[PBEsol] pyrophanite (MnTiO3), cell parameters taken from ZnTiO3: maximum site-projected spin moment = 4.263 μB [lab value: unstrained MnTiO3 (R-3): ordered moment = 4.55 μB (for Mn, at 4.2 K, by neutron diffraction)]
[PBE] ordered Ba0.5Ca0.5VO3 (P4/mmm) (remark: doubtful): maximum site-projected spin moment = 0.354 μB
[PBEsol] CsFeS2 (Immm), [010] axis strained uniaxially by +1.5%: maximum site-projected spin moment = 2.826 μB
[PBE+U] RbK2Ni2F7 (I4/mmm): maximum site-projected spin moment = 1.830 μB
[r2SCAN] Sb2RuFeO6 (C2/m), at 20 GPa (remark: doubtful): maximum site-projected spin moment = 2.090 μB
[PBE] KFe2Al9 (P6/mmm): maximum site-projected spin moment = 0.000 μB
[r2SCAN] LaCrSeO6 (P-31c): maximum site-projected spin moment = 2.800 μB
[PBEsol+U] Ni2HfTiO6 (R3): maximum site-projected spin moment = 1.798 μB